| compound | space group | case | experimental value | method | remark | result |
|---|---|---|---|---|---|---|
| ZnTaO3 | P-1 | - | - | r2SCAN meta-GGA | - | net magnetic moment μ 0.0 μ_B/atom |
| Ba2RhPd | P63/mmc | - | - | rev-vdW-DF2 | - | volume per atom 36 A^3/atom |
| Cu2AlBSe4 | I-4 | temperature: 900, carriers: electrons, doping: 19 | - | AMSET, without screening, in r2SCAN with spin-orbit coupling | - | thermoelectric power from AMSET for 10¹⁹ electrons/cm³ at 900 K -420 uV/K |
| Sc2Ir3Al | Cmmm | - | - | r2SCAN meta-GGA | - | net magnetic moment μ 0.0 μ_B/atom |
| V2Mn3Ga | P-3m1 | - | - | r2SCAN meta-GGA | - | site magnetic moment (max.) 3.07 μ_B; saturation magnetic polarisation Js 0.63 T; absolute spin polarisation at the Fermi level 1 % |
| Ag2GeTe2Se | Cc | - | - | r2SCAN meta-GGA | - | crystallographic density Dx 6.14 g cm⁻³; energy relative to competing phases 19 meV/atom; crystal binding energy relative to isolated atoms 2.91 eV/atom |
| ThRhSn | P-62m | - | - | r2SCAN meta-GGA | - | crystallographic density Dx 11.12 g cm⁻³; energy relative to competing phases -114 meV/atom; crystal binding energy relative to isolated atoms 5.83 eV/atom; electronic DOS g(EF) 0.22 per eV per atom |
| Sc3NbP2(001) | Pmc21 | - | - | r2SCAN meta-GGA | - | surface energy 1.5 J m⁻² |
| La4Ge2I3 | P-3m1 | - | - | rev-vdW-DF2 | - | volume per atom 35 A^3/atom |
| Pd5HgZn2(116) | I4/mmm | - | - | r2SCAN+rVV10 | - | surface energy 1.7 J m⁻² |
| Ga4SnAs2Se(110) | I-42m | - | - | r2SCAN+rVV10 | - | surface energy 0.7 J m⁻² |
| CdIn2GeN4 | I-42m | - | - | derived from AMSET without the carriers' screening of phonons (r2SCAN's bands fitted to HSE06's, with spin-orbit coupling), and from the phonons' Boltzmann equation (r2SCAN) | - | maximum p-type thermoelectric figure of merit at 300 K (calculated κL) 0.0148 |
| GaSbO4 (gallium antimonate) | Cmmm | temperature: 300, grain: 20, mass of: Ga, mass: 52.0 | - | Boltzmann equation in r2SCAN+U, with Ga's mass set to 52 | - | r2SCAN+U mean phonon thermal conductivity κph from the Boltzmann transport equation for 20 nm grains at 300 K with the mass of one atomic species altered 10.62 W/m·K |
| In2Te2S | Imm2 | - | - | HSE06, with r2SCAN's spin-orbit correction | - | computed band gap energy Eg of the photodiode material 1.64 eV |
| Zn2Al2S5 | P21 | - | - | Boltzmann equation in r2SCAN | - | off-diagonal share of the lattice thermal conductivity at 300 K from r2SCAN Boltzmann transport 1.46 %; κL,max/κL,min at 300 K (r2SCAN, BTE) 1.38; lattice thermal conductivity along the least conductive direction at 300 K (BTE, r2SCAN) 7.60 W/m·K; mean relative phonon linewidth at 300 K (BTE, r2SCAN) 1.13 %; orientation-averaged phonon thermal conductivity at 300 K from r²SCAN Boltzmann transport calculations 8.85 W/m·K; mean phonon thermal conductivity κph at 300 K and 20 nm grain size calculated with the r2SCAN functional 1.56 W/m·K |
| Tb2Mg3Ni2 | Cmmm | - | - | linear response in r2SCAN | - | electron-phonon coupling constant 0.41 |
| Y2SiSe | I41/amd | - | - | Boltzmann equation in r2SCAN | without scattering by electrons; metallic, and in good metals electrons carry most of the heat; the lattice part leaves out scattering by electrons, so may be too high | κL,max/κL,min at 300 K (r2SCAN, BTE) 1.16; r2SCAN phonon thermal conductivity κph in the direction of poorest heat conduction at 300 K 19.52 W/m·K; orientation-averaged phonon thermal conductivity at 300 K from r²SCAN Boltzmann transport calculations 21.56 W/m·K |
| KAl2Ge2 | I4/mmm | - | - | r2SCAN meta-GGA | - | formation enthalpy -0.2 eV/atom |
| HfSiTe3 | Pnma | - | - | r2SCAN+rVV10 | - | volume per atom 31 A^3/atom |
| defect chalcopyrite zinc gallium telluride | - | - | - | r2SCAN+rVV10 with the gap of HSE06, with independent particles | - | highest principal refractive index n_max (λ → ∞) 2.97; oscillator energy in the single-oscillator model of refractive index dispersion 4.3 eV |
| hexagonal yttrium indium oxide | P63cm | temperature: 300, carriers: electrons, doping: 19 | - | AMSET in r2SCAN | - | AMSET-calculated electron mobility μe at 300 K 107 cm²/(V s); thermoelectric power from AMSET for 10¹⁹ electrons/cm³ at 300 K -149 uV/K; AMSET-calculated power factor (PF) at 300 K, maximised over electron concentration 3.6 μW/(cm K²) |
| BiIn4Te3 | R-3m | - | - | r2SCAN, intrinsic part, bands filled at 300 K | - | spin Hall conductivity (r2SCAN) 270 ħ/e S/cm; unconventional spin Hall conductivity (r²SCAN, spin polarisation along the spin flow) 85 ħ/e S/cm |
| InGeTe3 | R-3 | - | - | HSE06 hybrid DFT | - | computed direct gap Eg^dir 1.31 eV; computed Eg^SOC 1.03 eV; crystallographic density Dx 5.52 g cm⁻³; energy relative to competing phases -10 meV/atom |
| Tl2ZnSnTe4 | I-42m | - | - | HSE06, with r2SCAN's spin-orbit correction | - | computed band gap energy Eg of the photodiode material 0.71 eV |
| Th5Cu6 | Cmmm | (081) surface | - | r2SCAN meta-GGA | - | surface energy 1.3 J m⁻² |
| RbZn4P3 | R-3m | - | - | HSE06 hybrid DFT | - | net magnetic moment μ 0.0 μ_B/atom |
| CaU2O6 | Immm | - | - | r2SCAN meta-GGA | - | formation enthalpy -3.6 eV/atom |
| Ca5(BO3)3F | Cm | - | volume = 12.59 Å³/atom (diffraction) | PBE0 | - | volume per atom 13 A^3/atom |
| Zr6ON2(101) | Pnnm | - | - | r2SCAN meta-GGA | - | surface energy 2.2 J m⁻² |
| Ho2Al3Si2 | C2/m | - | - | r2SCAN meta-GGA | - | formation enthalpy -0.6 eV/atom |
| ordered Hg0.5Zn0.5Te | P-4m2 | - | - | r2SCAN+rVV10 | - | net magnetic moment μ 0.0 μ_B/atom |
| Sc2S | R-3m | - | - | r2SCAN meta-GGA | - | root mean square Fermi velocity 3.13 10⁵ m/s; Drude plasma frequency for E ∥ a 2.94 eV; unscreened plasma frequency along b 2.94 eV; plasma frequency ωp along c 2.85 eV |